DFT results

Crystal & Space group & Case & Functional & Remark & Result & measured \\
\hline
rock-salt YN & - & uniaxial strain ε = -3% along [001] & HISS & - & theoretical energy gap 1.42 eV & unstrained YN (Fm-3m): band gap 1.5 eV \\
MoCu5 & Cmmm & on the lattice of MoNi5 & r²SCAN-L & - & D(E) averaged from about 0.2 eV below to about 0.2 eV above EF 0.920 states/eV per atom & - \\
intermetallic Co4HfGa3 & Im-3m & - & DFT (r2SCAN) & - & formation energy from the elements -0.24 eV atom⁻¹ & - \\
C1 Ge1 Si1 & Imm2 & uniaxial strain ε = -3% along [100] & vdW-DF3-opt2 & - & D(E) averaged from about 0.2 eV below to about 0.2 eV above EF 0.205 states/eV per atom; E_strained − E_unstrained 6.038 meV atom⁻¹; uniaxial stress (tension positive) -2.803 GPa & - \\
ordered Hg0.5Cd0.5Se0.75Te0.25 & P-4m2 & - & DFT-PBEsol & - & bulk modulus B 49 GPa & - \\
BaCaW2O8 & I-4 & - & hybrid DFT (HSE06) & - & theoretical energy gap 5.38 eV & - \\
Si2GeSn & P3m1 & - & PET-OMAD-S (machine-learned potential) & without LO-TO splitting & maximum zone-center phonon frequency (no LO-TO splitting) 437 1/cm & - \\
RbKLi2Se2 & P4mm & on the lattice of RbKLi2S2 & PBEsol+D3 & - & theoretical minimum direct band gap 2.797 eV & - \\
intermetallic IrPt2Al2 & P-3m1 & under 20 GPa pressure & DFT-PBEsol & without LO-TO splitting & maximum zone-center phonon frequency (no LO-TO splitting) 416 1/cm & - \\
barium lanthanum zirconium oxide BaLaZr2O6 & P4/mmm & - & MACE-MPA-0 (machine-learned potential) & - & formation energy from the elements -3.31 eV atom⁻¹ & - \\
α-KHF2 & - & - & DFT (LDA) & - & average volume per atom 12.1 Å³ per atom & volume 13.68 Å³/atom (diffraction) \\
Al1 Bi1 La1 O6 Ru1 & R3 & - & rev-vdW-DF2 & - & average volume per atom 11.7 Å³ per atom & - \\
zirconium niobium rhenium sulfide ZrNb2ReS8 & P3m1 & (0001) in-plane biaxial strain of +0.8% & rVV10 & - & out-of-plane strain ε⊥ for the (0001) orientation -0.260 % & - \\
silver lead bromide Ag2PbBr4 & C2/m & (010) in-plane biaxial strain of +1.5% & GFN1-xTB (tight binding) & doubtful: it relaxed to a cell whose proportions differ from the given one's by over 8% & E_strained − E_unstrained 1.442 meV atom⁻¹; average of the two in-plane principal stresses (tension taken as positive) 0.501 GPa & - \\
palladium telluride PdTe2 & Pnnm & - & DFT (r2SCAN) & - & D(E) averaged from about 0.2 eV below to about 0.2 eV above EF 0.517 states/eV per atom & - \\
Br1 F3 & Cmc21 & - & DD-r²SCANH & - & theoretical minimum direct band gap 5.784 eV & - \\